At the optB86b-vdW level, a substitutional lead impurity at the silver site in AgAlO2 [P6_3/mmc] (substitution level 1/8) (remark: doubtful: it includes the strain energy of another functional's geometry) shows an energy of substitution of 0.33 eV. At the r²SCAN-L level, Li substituting for Mn in TiVWMn [F-43m] (1 in 8) (remark: doubtful: it includes the strain energy of another functional's geometry) shows an energy of substitution of 2.08 eV. At the DFT-PBEsol level, a neutral Ti-on-Sb antisite in Hf3Ti7Ga3Sb3 [P-62m] (32-atom cell) shows a mean density of states in a window of roughly ±0.4 eV centred on EF of 0.837 states/eV per atom. According to vdW-DF2, TaNi2 [Fmmm] has an average volume per atom of 13.8 A^3/atom. In the lab, TaNi2 (I4/mmm) shows a volume of 13.11 Å³/atom (diffraction). At the DFT (r2SCAN) level, a neutral O interstitial in SrRu2SiP [I4mm] (25-atom cell) shows a mean density of states in a window of roughly ±0.4 eV centred on EF of 0.345 states/eV per atom. According to DFT-PBEsol, a substitutional copper impurity at the palladium site (site 4 of 4) in YPd9In2 [P4/mmm] (substitution level 1/18) has an energy of substitution of 0.30 eV. At the hybrid DFT (HSE06) level, a substitutional lithium impurity at the copper site (site 2 of 2) in Cu3Sn [I4/mmm] (substitution level 1/24) shows an energy of substitution of -0.51 eV. At the SevenNet-0 (machine-learned potential) level, the (111) surface of Sc6Al2O [Fm-3m] (15.2 Å slab) shows an E_surf of 1.20 J m-2.